First-principles data

GdB6 (space group #221) | LAK | volume: 9.9 Å³ per atom [measured: volume 9.93 Å³/atom (diffraction)]